First-principles data

Q: What does DFT (PBEsol) give for a two-dimensional structure of Sb2Se2Te (+1.5% biaxial strain in its plane) (remark: doubtful)?
A: The electron affinity (EA) is 5.0 eV.

Q: What does r2SCAN+rVV10 give for monoclinic ordered Hf0.5Zr0.5N (C2/m)?
A: The D(E) averaged from about 0.2 eV below to about 0.2 eV above EF is 0.233 states/eV per atom.

Q: What does DFT (r2SCAN) give for cubic NaI (Fm-3m) (-3% uniaxial strain along [111])?
A: The electron effective mass is 0.28 m₀.

Q: What does DFT (r2SCAN) give for BaSrTi2O6 (Fm-3m)?
A: The calculated lowest direct band-gap energy E_dir is 2.358 eV.
As measured, BaSrTi2O6 (alloy, Pm-3m) has a smallest direct gap of 3.96 eV (film, optical transmittance).